Calculated properties

yttrium rhodium silicide Y2RhSi3 (P6/mmm, no. 191) by DFT-PBE => cell volume per atom 19 Å³ per atom
Na3NiF6 (sodium hexafluoronickelate(III)) (C2/m, no. 12) by r2SCAN+U => cell volume per atom 12 Å³ per atom; vs observed: Na3NiF6 (P21/c): volume = 12.11 Å³/atom (diffraction)
Al3Cu2AsSe4 (I-4m2, no. 119) by DFT-PBEsol => cell volume per atom 22 Å³ per atom
AlPbB2O5F (Cm, no. 8) by DFT-r2SCAN => cell volume per atom 12 Å³ per atom
manganese chloride Mn7Cl12 (R-3, no. 148) by DFT-r2SCAN => cell volume per atom 23 Å³ per atom
cadmium germanium phosphide chalcopyrite by HSEsol => cell volume per atom 22 Å³ per atom; vs observed: volume = 22.15 Å³/atom (diffraction)
trigonal GST by r2SCAN+rVV10 => cell volume per atom 31 Å³ per atom
CsCaCl3 (cesium calcium chloride) (I4/mcm, no. 140) by r2SCAN+rVV10 => cell volume per atom 31 Å³ per atom